With DFT-r2SCAN, we obtain for In6AlSb7 [R3m] (+2% uniaxial strain along [0001]) an average lateral strain of -0.413 %. Calculations on PbCd3S4 [Pm] with PET-OMat-S (machine-learned potential) yield an atomic volume of 28.4 Å^3/atom. With DFT-r2SCAN, we obtain for Hf2Mn2CSi2 [I4/mmm] (spin-unpolarized) a D(E) averaged from about 0.4 eV below to about 0.4 eV above E_F of 0.823 states/eV per atom and an energy difference ΔE with respect to the ferromagnetically initialised state of 214.7 meV per Mn atom. Calculations on C10H7Sb3 [P-1] with r²SCAN+rVV10 yield an atomic volume of 15.0 Å^3/atom. With DFT-HSE06, we obtain for BeAs2 [C2/c] ((001)-plane biaxial strain: -0.8%) (remark: doubtful) an effective mass of electrons of 0.38 mₑ. Calculations on Cd2Hg4Se3S3 [P1] (+2% biaxial strain in the (010) plane) with DFT-PBEsol yield an atomic volume of 27.4 Å^3/atom. With HSE03, we obtain for hexagonal close-packed Zn a computed E_g of 0.00 eV. In the lab, it shows a band gap of 0 eV (a metal, no gap). With MACE-MPA-0 (machine-learned potential), we obtain for Sn2In5 [C2/m] (under uniaxial strain of +0.5% in the [100] direction) (remark: doubtful: it relaxed to a cell whose proportions differ from the given one's by over 8%) an atomic volume of 27.4 Å^3/atom.